Computed values

compound & symmetry & case & method & remark & computed VBM–CBM gap [eV] & experimental value \\
\hline
ilmenite sodium antimonate & R$\bar{3}$ & - & r2SCAN+D3(BJ) & - & 3.56 & band gap 3.6 eV (ilmenite) \\
cubic diamond (carbon) & - & - & PBE0 & - & 6.51 & band gap 5.47 eV (diamond II) \\
beta-zirconium diiodide & - & isolated sheet, 2-layer-thick film & HSE06@PBE & - & 0.76 & bulk ZrI2 (β (WTe2 type), Pmn21): band gap 0.1 eV (approximate, electrical) \\
BiBaLi & P$\bar{6}$2m & (10$\bar{1}$0)-oriented surface, t$_{film}$ = 7.3 Å & HSE06@PBE & - & 0.86 & - \\
CdMg$_{5}$O$_{6}$ & C2/m & (100)-oriented surface, t$_{film}$ = 4.6 Å & r²SCAN & - & 0.31 & - \\
FeB-type titanium monosilicide & Pnma & (100)-oriented surface, t$_{film}$ = 13.1 Å & GGA-PBEsol & - & 0.00 & bulk TiSi (Pnma): band gap 0 eV (metallic, no gap) \\
Mg4SSe3 & R3m & - & HSE & - & 3.81 & - \\
Ga$_{3}$AlCaO$_{7}$ & P1 & - & GGA-PBE & - & 2.84 & - \\
Co$_{2}$CaAs$_{2}$ & - & slab cut parallel to the (101) plane, thickness ≈ 11 Å, indices referred to the ordered cell, Ge substituted for the outermost As & GGA-PBEsol & - & 0.00 & - \\
cubic indium nitride & - & (110)-oriented surface, t$_{film}$ = 8.8 Å & HSE & - & 1.19 & bulk InN (zincblende, F-43m): band gap 0.61 eV (direct) \\
Zn$_{2}$PBr & P3m1 & isolated sheet, 1 layer thick & r2SCAN+D3(BJ) & - & 0.68 & - \\
PdSeS & Pca2$_{1}$ & - & HSE & doubtful: the k-points may have missed a band edge, or a crossing of bands & 0.81 & PdSeS (PdS2 type): band gap 0.65 eV \\
AlGaO$_{3}$ & R3c & (11$\bar{2}$0)-oriented surface, t$_{film}$ = 9.8 Å & PBE+D3(BJ) & - & 2.26 & AlGaO3 (alloy, R-3c): band gap 6.45 eV (film, XPS energy-loss onset) \\
Li3AgCl3Br & I4mm & (100) surface, 5.2 Å film & HSE06@PBE & - & 4.74 & - \\
cupric oxide (CuO) & P4$_{2}$/mmc & (101)-oriented surface, t$_{film}$ = 7.7 Å & LDA & - & 0.00 & - \\
zinc-blende CdSe & F-43m & - & LDA & - & 0.42 & band gap 1.7 eV (zincblende, 300 K) \\